Simulation summary

- MAX-phase V$_{2}$GeC: rev-vdW-DF2 (remark: the same as without the splitting, since it is a metal in rev-vdW-DF2) highest phonon frequency as q → 0 including the nonanalytic term 680 cm⁻¹
- KFeO$_{2}$ (Pbca): r2SCAN+D3 E$_{form}$ -1.83 eV per atom [experiment: formation enthalpy = -691 kJ/mol (298 K, thermochemical tables)]
- Na$_{2}$SO$_{3}$ (P$\bar{3}$): LAK theoretical smallest direct gap 5.79 eV
- Cs2TlAgBr6 (Fm-3m): PBEsol E$_{form}$ -1.04 eV per atom
- AgNbO3 (Pbcm): r2SCAN+D4 E$_{form}$ -2.12 eV per atom
- gamma-Ni$_{2}$SiO$_{4}$: revPBE unit-cell edge length a 8.179 Å [experiment: a = 8.043 Å (γ (spinel), 296 K, X-ray diffraction)]
- KAg2SbS3 (P-1): vdW-DF2 E$_{form}$ -0.56 eV per atom
- BaGa$_{2}$Si$_{2}$O$_{8}$ (C2/c): RPBE E$_{form}$ -2.40 eV per atom
- orthorhombic Ca$_{2}$Ge: HSE06 E$_{form}$ -0.65 eV per atom
- FeSiO$_{3}$ (Pbca): PBE volume 12.3 Å^3/atom [experiment: volume = 10.94 Å³/atom (297 K, diffraction)]
- rhombohedral Sb2Te3 (R-3m): HSE06+D3 theoretical E$_{g}$ 0.20 eV [experiment: band gap = 0.3 eV (rhombohedral)]
- marcasite-type FeSe$_{2}$ (Pnnm): revTPSS longitudinal elastic wave velocity 5.98 km s⁻¹, transverse speed of sound 3.68 km s⁻¹, Debye temperature 476 K [experiment: Debye temperature = 366 K (calorimetric, low-temperature limit)]
- spinel Sn$_{3}$N$_{4}$ (Fd$\bar{3}$m), on the r2SCAN structure: G0W0 from r2SCAN theoretical smallest direct gap 1.58 eV [experiment: band gap = 1.6 eV (powder, soft X-ray absorption and emission spectroscopy)]
- CaAlSiN$_{3}$ (Cc): RPBE E$_{form}$ -1.12 eV per atom
- full-Heusler Ru$_{2}$VGe: r2SCAN (remark: in its own antiferromagnetic order) net magnetic moment μ 0.00 μB per atom
- Cs$_{2}$CdSn$_{3}$Se$_{8}$ (P2$_{1}$2$_{1}$2$_{1}$): optB88-vdW E$_{form}$ -0.68 eV per atom
- SmAlO$_{3}$ (Pnma): HSE06+D3 E$_{form}$ -3.56 eV per atom [experiment: formation enthalpy = -3.7104 eV/atom (perovskite, 298 K)]
- TlAsSe₂ (P2₁/c): PBE volume 30.4 Å^3/atom [experiment: volume = 27.29 Å³/atom (293 K, diffraction)]
- Ce$_{3}$Pd$_{3}$Bi$_{4}$ (I$\bar{4}$3d): r2SCAN+D4 Ce spin moment 0.89 μ_B
- cubic perovskite CsCaCl$_{3}$ (Pm$\bar{3}$m): PBE0 unit-cell edge length a 5.439 Å [experiment: a = 5.399 Å (cubic perovskite, 260 K, neutron powder diffraction)]
- RhAs$_{3}$ (Im$\bar{3}$): BEEF-vdW C33 202 GPa, C44 66.2 GPa, C66 66.2 GPa
- bismuthinite (Bi$_{2}$S$_{3}$): r2SCAN+rVV10 theoretical smallest direct gap 1.64 eV [experiment: Bi2S3 (Pnma): smallest direct gap = 1.7 eV (electrodeposited film)]
- dwornikite (NiSO$_{4}$·H$_{2}$O): r2SCAN0 E$_{form}$ -1.54 eV per atom
- Hf2Au (I4/mmm): r2SCAN0 unit-cell edge length a 3.228 Å, c-axis length 11.704 Å [experiment: a = 3.231, c = 11.606 Å (X-ray powder diffraction)]